Simulation summary

| Crystal | Symmetry | System | Functional | Remark | Result | measured |
|---|---|---|---|---|---|---|
| VCrFe2 | F-43m | (110) surface, 4.0 Å film | r2SCAN | doubtful | work function 4.67 eV | - |
| L12 FePt3 | Pm-3m | - | PBEsol | - | density of states within about 0.4 eV of the Fermi energy 1.116 states/eV per atom; spin polarization P close to the Fermi level -40.15 %; largest local spin magnetic moment μ_spin 3.183 Bohr magnetons; magnetocrystalline anisotropy energy E_MCA (positive favors an easy axis) 0.000 meV per atom; MAE per unit volume (positive for easy-axis anisotropy) 0.000 MJ/m³; local orbital moment on the most magnetic species 0.079 Bohr magnetons | ordered moment = 3.3 μB (for Fe); FePt3 (chemically disordered, Fm-3m): magnetic anisotropy constant = 0.006 MJ/m³ (film, uniaxial Ku, disordered by ion irradiation) |
| V2CuAl | P4/mmm | neutral Cu-on-vanadium antisite defect (Cu_{V}), supercell size: 32 atoms | r2SCAN | - | density of states within about 0.4 eV of the Fermi energy 0.729 states/eV per atom | - |
| MgSn2 | R32 | neutral Sn vacancy (next to 4 Mg and 8 Sn), 24-atom cell, Sn-rich | LDA | doubtful: it includes the strain energy of another functional's geometry | formation energy E_f 0.40 eV | - |
| Zr2TaGe6 | C222 | (001) surface, 13.9 Å film | r2SCAN | - | work function 3.65 eV | - |
| Ca2In2S5 | P-3m1 | 2D sheet, 2 layers thick | HSE06+D3 | - | mean nearest-neighbor separation 2.544 Å; height difference Δz between the highest and lowest atoms 29.32 Å; mean interlayer spacing ⟨d⟩ 16.21 Å | - |
| TiS5 | Cmcm | 2D sheet, 2 layers thick | rVV10 | - | cleaving energy 0.35 J/m² | - |
| Pd2Au2Al | I4/mmm | Sn substituting for Al (Sn_{Al}), 1-in-5 replacement | SOGGA | - | density of states within about 0.4 eV of the Fermi energy 0.320 states/eV per atom | - |
| Ti5Fe4Ga | P4/mmm | (101) surface plane, 11.5 Å slab | r²SCAN-L | doubtful: it includes the strain energy of another functional's geometry | surface energy γ 2.56 J/m² | - |
| Sc2NbZn | P4/mmm | (110) surface plane, 6.5 Å slab | r²SCAN+SOC | - | density of states within about 0.2 eV of the Fermi energy 0.984 states/eV per atom | - |
| Y3Pd2Ga3Ge | P-62m | (10-10) surface plane, 12.7 Å slab | PBEsol | - | work function 3.28 eV | - |
| TbRu2P2 | I4/mmm | - | HISS | - | density of states within about 0.2 eV of the Fermi energy 0.252 states/eV per atom; spin polarization P close to the Fermi level 7.28 %; largest local spin magnetic moment μ_spin 6.053 Bohr magnetons | - |
| TaIrCoAl | P4mm | Hf substituting for Ta (Hf_{Ta}), 1-in-8 replacement | r2SCAN | - | substitution energy E_sub -0.21 eV | - |
| NbCuAl | I4mm | neutral Cu-on-Nb antisite defect (Cu_{Nb}), supercell size: 27 atoms | HSE06 | - | density of states within about 0.4 eV of the Fermi energy 0.318 states/eV per atom | - |
| ScInCrF6 | C2 | (100) surface plane, 5.8 Å slab | PBEsol | - | theoretical VBM–CBM gap 1.44 eV | - |
| ordered Mg0.25Zn0.75Te | P3m1 | (11-20) surface plane, 6.5 Å slab | PBEsol | - | theoretical lowest direct bandgap 2.127 eV | bulk Mg0.25Zn0.75Te (alloy, F-43m): band gap = 2.4 eV (UV-vis-NIR transmittance) |
| ordered In0.4Al0.6P | C2 | Ge substituting for In (Ge_{In}), 1-in-6 replacement | MS0 | - | total magnetic moment per cell 0.998 Bohr magnetons; largest local spin magnetic moment μ_spin 0.138 Bohr magnetons | - |
| Ni5Ag3 | Cmmm | - | LDA | - | total magnetic moment per atom 0.22 Bohr magnetons per atom | - |
| Ti5Cu2Ni | I4/mmm | - | HSE06 | doubtful: the average over energy may be far from the value at the Fermi level itself, and can even change the other way | density of states within about 0.4 eV of the Fermi energy 1.116 states/eV per atom | - |
| Mg5Pt6Al | Immm | Ni substituting for Pt (Ni_{Pt}) (13-fold site), 1-in-12 replacement | LDA | doubtful: it includes the strain energy of another functional's geometry | substitution energy E_sub 1.32 eV | - |
| Ba8Mg | I4/mmm | (100) surface plane, 14.2 Å slab | PBEsol | - | surface energy γ 0.35 J/m² | - |
| BeZn3Se2S2 | Cmm2 | - | HSE06 | - | average distance d_avg from S to the 4 nearest atoms 2.310 Å | - |
| Sr3SiCl2 | Immm | (100) surface plane, 12.2 Å slab | LDA | doubtful: the gap is so narrow that the bands may be crossed or inverted | theoretical VBM–CBM gap 0.04 eV | - |
| ordered CrIn2Se0.5S3.5 | Cm | - | r2SCAN | - | heat of formation -0.81 eV per atom | - |
| Hf3Cr2C2N3 | R3m | S substituting for N (S_{N}) (site 1 of 3), 1-in-12 replacement | r2SCAN | doubtful | total magnetic moment per cell 17.91 Bohr magnetons | - |
| Ca3Cu7Ga2 | C2/m | neutral Ca vacancy (20-fold site), 36-atom cell, from the pure elements | HSE06 | doubtful: it includes the strain energy of another functional's geometry | formation energy E_f 1.17 eV | - |
| HfGe2BiO8 | - | thin film exposing the (100) face, ~10 Å thick | HISS | - | work function 7.63 eV | - |
| Hf4FePt | P4/mcc | neutral Pt vacancy (V_{Pt}), supercell size: 24 atoms | r2SCAN | - | density of states within about 0.4 eV of the Fermi energy 1.024 states/eV per atom | - |
| ZrPd4Al3 | R-3m | - | HSE06 | - | density of states within about 0.4 eV of the Fermi energy 0.406 states/eV per atom | - |
| SrThBr6 | - | S substituting for Br (S_{Br}) (next to 2 Th) in a sheet, 1-in-24 replacement | HSE06 | - | substitution energy E_sub 1.88 eV | - |
| red lead | Pbam | - | LDA | - | theoretical widest band gap in the vicinity of the Fermi level 1.002 eV; theoretical gap between the highest occupied and lowest unoccupied levels 1.002 eV | Pb3O4 (red lead, P42/mbc): band gap = 2.25 eV |
| Hf2TaTe6 | C2/m | 2D sheet, layer count 1 | r²SCAN+D3(BJ) | - | heat of formation -0.66 eV per atom | - |